DFT results

* omega-phase Nb: WC V/N 17.9 Å3/atom; vs lab value: Nb (Im-3m): volume = 17.98 Å³/atom (diffraction)
* MnRh2Ga [Fm-3m]: HSEsol magnetic moment per atom 1.18 μB/atom